{"formula": "BaYO4B", "sg": "P-6, #174", "xc": "DD-r2SCANH with spin-orbit coupling", "Eg^dir − Eg (DD-r2SCANH) [eV]": 0.00}
{"formula": "Ag3F8", "sg": "P-1, #2", "xc": "r2SCAN", "cell volume per atom [Å³/atom]": 14.1, "lab value": "Ag3F8 (P21/c): volume = 13.71 Å³/atom (diffraction)"}
{"formula": "V4NbO5", "sg": "C2/m, #12", "xc": "r2SCAN+U", "maximum magnetic moment on an individual atom [μ_B]": 2.15, "saturation magnetic polarisation Js [T]": 0.00}
{"formula": "Lu2LiNaO4", "sg": "Pmma, #51", "xc": "r2SCAN", "mass per unit volume [g/cm^3]": 7.52, "energy above the convex hull of competing phases [meV atom⁻¹]": 18, "atomization energy per atom [eV/atom]": 5.94}
{"formula": "CrMnNaF6", "sg": "P42nm, #102", "xc": "PBE", "ΔEf [eV/atom]": -2.60}
{"formula": "stannite ZnCu2SiTe4", "sg": "I-42m, #121", "xc": "r2SCAN", "mass per unit volume [g/cm^3]": 5.71, "energy above the convex hull of competing phases [meV atom⁻¹]": 8, "atomization energy per atom [eV/atom]": 3.11, "lab value": "density = 5.77 g/cm³ (stannite, 300 K, X-ray)"}
{"formula": "GaTl2KF6", "sg": "R-3, #148", "xc": "r2SCAN+rVV10", "rigidity modulus [GPa]": 8, "E [GPa]": 24}
{"formula": "Os3Zr2Si", "sg": "P63/mmc, #194", "case": "no spin", "xc": "PBE", "cell volume per atom [Å³/atom]": 16.4}
{"formula": "AuLiGeO4", "sg": "Imma, #74", "xc": "r2SCAN", "ΔEf [eV/atom]": -1.25}
{"formula": "α-V2Cu2O7", "xc": "r2SCAN", "maximum magnetic moment on an individual atom [μ_B]": 0.65, "saturation magnetic polarisation Js [T]": 0.00, "magnetic energy difference ΔE = E_other − EFM (lowest-energy other order) [meV per magnetic atom]": -10, "lab value": "ordered moment = 0.84 μB (for Cu, 5 K, neutron powder diffraction)"}
{"formula": "K2S2O7", "sg": "Imm2, #44", "xc": "HSE06", "computed energy gap [eV]": 6.74}
{"formula": "NiTi2P2", "sg": "P63/mmc, #194", "xc": "r2SCAN", "ΔEf [eV/atom]": -1.15}
{"formula": "V2Co2O7", "sg": "C2/m, #12", "xc": "r2SCAN+U", "computed energy gap [eV]": 1.42}
{"formula": "NaGd3F10", "sg": "R3", "xc": "PBE", "mass per unit volume [g/cm^3]": 6.14, "energy above the convex hull of competing phases [meV atom⁻¹]": 116, "atomization energy per atom [eV/atom]": 5.45}
{"formula": "Gd3Nb2B10", "sg": "P6/mmm", "xc": "PBE", "maximum magnetic moment on an individual atom [μ_B]": 6.91, "saturation magnetic polarisation Js [T]": 0.00, "absolute value of the spin polarization at EF [%]": 0.0, "magnetic energy difference ΔE = E_other − EFM (lowest-energy other order) [meV per magnetic atom]": -3}
{"formula": "Tc3Pd", "sg": "P63/mmc", "case": "pair: Pd Tc", "xc": "PET-MAD scaled to r2SCAN, in a cluster expansion on structures that the potential relaxed and DFT didn't", "order–disorder transition temperature from an MLIP-based cluster expansion scaled to DFT [K]": 1782, "complete disordering temperature (MLIP-based cluster expansion, scaled to DFT) [K]": 1836, "antisite concentration at 1000 K from a DFT-scaled cluster expansion of a machine-learned potential [%]": 0.3, "chemical ordering energy from a cluster expansion fitted to a machine-learning potential and rescaled to DFT [meV atom⁻¹]": 87}
{"formula": "BiAuCa2", "sg": "P21/m, #11", "xc": "r2SCAN", "computed smallest direct gap [eV]": 0.98}
{"formula": "YGdCs2Cl6", "sg": "Fm-3m, #225", "xc": "r2SCAN", "maximum magnetic moment on an individual atom [μ_B]": 7.29, "saturation magnetic polarisation Js [T]": 0.00, "absolute value of the spin polarization at EF [%]": 0.0, "magnetic energy difference ΔE = E_other − EFM (lowest-energy other order) [meV per magnetic atom]": -26}
{"formula": "PbRbBr3", "sg": "Pnma, #62", "xc": "r2SCAN+rVV10", "ΔEf [eV/atom]": -1.44}
{"formula": "Pt2KTe3", "sg": "R-3m, #166", "xc": "PBE", "cell volume per atom [Å³/atom]": 31.6}
{"formula": "Co6ScGe6", "sg": "P6/mmm, #191", "xc": "PBE", "mass per unit volume [g/cm^3]": 8.07, "energy above the convex hull of competing phases [meV atom⁻¹]": -7, "atomization energy per atom [eV/atom]": 4.70, "DOS(EF) [per eV per atom]": 0.48}
{"formula": "TaBN", "sg": "Cmcm, #63", "xc": "r2SCAN", "net magnetic moment μ [Bohr magnetons per atom]": 0.00}
{"formula": "MnO2", "sg": "Cmmm, #65", "xc": "r2SCAN+U", "bulk modulus B [GPa]": 211, "lab value": "MnO2 (pyrolusite, P42/mnm): bulk modulus = 260 GPa (isothermal)"}
{"formula": "CuLi5S3", "sg": "Amm2, #38", "xc": "HSE06", "ΔEf [eV/atom]": -1.22}